Calculated properties

1. cubic NaTaO$_{3}$ (Pm-3m, cubic): DFT (r2SCAN) calculated least direct gap 3.57 eV, calculated band gap with spin-orbit coupling 2.65 eV [experimental value: NaTaO3 (perovskite, Pnma): band gap 4.0 eV (approximate), band gap 4.0 eV (powder, diffuse reflectance)]
2. SrMgOsO6 (P312): hybrid DFT (HSE06) calculated least direct gap 2.54 eV, calculated band gap with spin-orbit coupling 2.30 eV, calculated least direct gap with spin-orbit coupling 2.47 eV
3. C10H13NOS (P-1): hybrid DFT (HSE06) calculated least direct gap 4.02 eV, calculated band gap with spin-orbit coupling 3.94 eV
4. CaPb$_{2}$As$_{2}$O$_{6}$ (C2/m, monoclinic): hybrid DFT (HSE06) calculated least direct gap 2.90 eV, calculated band gap with spin-orbit coupling 2.57 eV, calculated least direct gap with spin-orbit coupling 2.61 eV
5. Ba$_{3}$Ca$_{3}$Mn$_{2}$N$_{8}$ (P2$_{1}$2$_{1}$2$_{1}$, orthorhombic): hybrid DFT (HSE06) calculated least direct gap 1.29 eV
6. Ba2SrMoO6 (P21/c): DFT (r2SCAN) calculated least direct gap 2.72 eV
7. NbICl$_{3}$ (Immm, orthorhombic): r²SCAN+rVV10 calculated least direct gap 1.26 eV, calculated band gap with spin-orbit coupling 1.22 eV
8. BaNiIrO$_{6}$ (P312, trigonal): hybrid DFT (HSE06) calculated least direct gap 1.79 eV